{"formula": "NiPtAg2Cu4", "sg": "P4/mmm", "case": "2 + 2 superlattice", "xc": "DFT-PBEsol", "density of states within about 0.4 eV of the Fermi level [states/eV per atom]": 0.419}
{"formula": "WTe₂ (tungsten telluride)", "case": "two-dimensional structure, two layers, turned 180°, Te over W", "xc": "DFT (LDA)", "electron affinity [eV]": 3.90}
{"formula": "WSe₂ (tungsten diselenide)", "case": "two-dimensional structure", "xc": "DFT (LDA)", "ionization energy [eV]": 5.37}
{"formula": "frankdicksonite (barium fluoride)", "xc": "DFT-PBEsol", "volume [Å³/atom]": 19.7, "measured": "volume 19.86 Å³/atom (diffraction)"}